{"compound": "CrReO4", "space_group": "P-1", "method": "r²SCAN+U", "highest magnetic moment on any atom [μ_B]": 2.33, "magnetic polarization J [T]": 0.00, "lowest energy among non-FM spin configurations, referenced to FM [meV per magnetic atom]": -100, "measured": "CrReO4 (C2/m): ordered moment = 1.91 μB (for Cr, 2 K, neutron powder diffraction)"}
{"compound": "orthorhombic ZrNbSi", "space_group": "No. 62", "system": "(101) facet", "method": "r²SCAN", "surface formation energy [J m-2]": 2.22}
{"compound": "tetragonal ScIn3Se6", "space_group": "No. 115", "method": "r²SCAN+rVV10", "mean atomic volume [A^3/atom]": 26.7}
{"compound": "orthorhombic CaCdSe2", "space_group": "No. 31", "method": "r²SCAN", "mean atomic volume [A^3/atom]": 27.7}
{"compound": "AlGeBi", "space_group": "P2/m", "method": "r²SCAN+rVV10", "formation enthalpy [eV/atom]": 0.05}
{"compound": "rhombohedral Sr4Ga6O9Cl8", "space_group": "No. 148", "method": "r²SCANh", "formation enthalpy [eV/atom]": -2.40}
{"compound": "orthorhombic NaGdCr4S8", "space_group": "No. 31", "method": "r²SCAN", "mean atomic volume [A^3/atom]": 17.9}
{"compound": "Cu3MnO4", "space_group": "P-43m", "method": "r²SCAN+U", "density [g/cm3]": 5.55, "decomposition energy ΔEd (compound minus competing phases) [meV/atom]": 264, "density of states at the Fermi level [per eV per atom]": 0.48}